Calculated properties

Calculations on TiRuNiAl (space group P4mm, tetragonal) with DFT (r2SCAN) yield a N(E) within ~0.2 eV of EF of 0.325 states/eV per atom and an average band velocity magnitude at EF of 4.170 10⁵ m/s.
With PET-OMat-S (machine-learned potential), we obtain for the zinc-blende InSb(110) surface (6.9 Å thick film) a surface formation energy of 0.36 J/m².
Calculations on Sb_Ge (site 6 of 6) in SnSi2Ge3 (space group Cm, monoclinic) (1 of 18 replaced) with MACE-MPA-0 (machine-learned potential) yield a substitution energy of 0.40 eV.
With DFT-PBEsol, we obtain for Sn3SSeTe (space group P3m1, trigonal) a theoretical electronic gap between occupied and empty levels of 0.000 eV.
Calculations on Mg2Cd2ZnHgTe6 (space group C2, monoclinic) with DFT (r2SCAN) yield a reciprocal of the direction-averaged inverse hole effective mass of 0.267 m0, a Hill-averaged shear modulus GH of 15.13 GPa, a VRH Young's modulus of 40.36 GPa, a highest Γ-point phonon frequency of the simulation cell of 266.2 cm^-1, an energy relative to the composition-weighted average of MgCdHgTe3 and MgCdZnTe3 in their Imm2 forms of -1.847 meV/atom and a Poisson's ratio from the Hill-averaged bulk and shear moduli of 0.334.
With PBE+rVV10L, we obtain for the MoCr2Si6(001) surface (space group C222, orthorhombic) (12.9 Å thick film) (remark: doubtful) a theoretical electronic band gap of 0.00 eV.
Calculations on Li2MgAg3 (space group P-3m1, trigonal) with DFT-PBE yield a bulk elastic modulus of 49 GPa.
When In0.5Ga0.5N (alloy, wurtzite, P63mc) is measured, the band gap is 1.75 eV (film, 295 K, optical absorption). With PBEsol+D3(BJ)+SOC, we obtain for ordered In0.5Ga0.5N (space group P3m1, trigonal) a theoretical electronic band gap of 0.31 eV.
With PET-OMAD-S (machine-learned potential), we obtain for the WGe2(110) surface (space group I4/mmm, tetragonal) (7.0 Å thick film) a surface formation energy of 1.70 J/m².
With DFT-PBE, we obtain for the ordered Cd0.5Mg0.5S0.5Se0.5(11-20) surface (space group R3m, rhombohedral) (4.2 Å thick film) an electron affinity of 3.65 eV.
With r²SCAN+D3(BJ), we obtain for V_In[0] in delafossite AgInO2 (space group R-3m, rhombohedral) (supercell size: 28 atoms, reference: pure elements) (remark: doubtful: it includes the strain energy of another functional's geometry) a formation enthalpy of 8.37 eV.
Calculations on a nanosheet of ordered Hf0.5Zr0.5SSe (space group Cm, monoclinic) (2 monolayers) with r²SCAN+D3(BJ) yield a reciprocal of the direction-averaged inverse hole effective mass of 0.232 m0.
Calculations on ordered Sn0.75Ge0.25Te (space group Pm-3m, cubic) with DFT-PBEsol yield a ρ_calc of 6.537 g cm⁻³, a mean nearest-neighbor separation of 3.101 Å, a lattice constant a of 6.202 Å, an avg. distance from Sn to its 6 NNs of 3.101 Å and an avg. distance from Ge to its 6 NNs of 3.101 Å.
With r²SCAN+rVV10, we obtain for the CaPd2P2(100) surface (space group I4/mmm, tetragonal) (6.2 Å thick film) (remark: doubtful: it includes the strain energy of another functional's geometry) a surface formation energy of 1.26 J/m².
With DFT-PBE, we obtain for Zn_In in InAlO3 (space group R32, rhombohedral) (1 of 8 replaced) a lattice constant a of 5.221 Å, a c of 13.72 Å, an average bond length at the dopant site (6 nearest neighbors) of 2.209 Å and a per-atom volume change ΔV/V0 of -1.053 %.
Calculations on the ordered Zr0.5Ti0.5Si2(001) surface (space group C2/m, monoclinic) (21.7 Å thick film) with DFT-PBEsol yield a surface formation energy of 1.67 J/m².
Calculations on W4Mo3 (space group I4/mmm, tetragonal) with r²SCAN+SOC yield a N(E) within ~0.4 eV of EF of 0.480 states/eV per atom.
Calculations on Si_Ga (site 2 of 2) in ordered In0.5Ga0.5Se0.75Te0.25 (space group P3m1, trigonal) (1 of 8 replaced) with DFT (LDA) (remark: doubtful) yield a M_tot per cell of 0.000 μ_B and a highest spin magnetic moment among all atomic sites of 0.000 μ_B.
With DFT-PBEsol, we obtain for GdAl2GaO6 (space group Cm, monoclinic) an average volume per atom of 11.6 Å3/atom.
With DFT-PBEsol, we obtain for F_i[0] in ordered Sn0.25Ge0.75 (space group P6_3mc, hexagonal) (32-site supercell, μ_Ge at the Ge-rich limit) (remark: doubtful: it includes the strain energy of another functional's geometry) a formation enthalpy of -2.58 eV.
With DFT (LDA), we obtain for the (001) surface of Pt2GeSi (space group P21/c) (11.0 Å film) a workfunction of 5.14 eV.
Calculations on a nanosheet of ordered InSe0.5S0.5 (space group P3m1, trigonal) (1-layer) with PBE+D3(BJ) yield a reciprocal of the direction-averaged inverse hole effective mass of 3.849 m0.
Calculations on As substituting for P in GaInP2 (space group C2/m) (1 in 18) with DFT (r2SCAN) yield a N(E) within ~0.4 eV of EF of 0.435 states/eV per atom.
With DFT (r2SCAN), we obtain for Si3H (space group P-3m1, trigonal) (remark: doubtful: it includes the strain energy of another functional's geometry) a ΔEf of 0.03 eV/atom.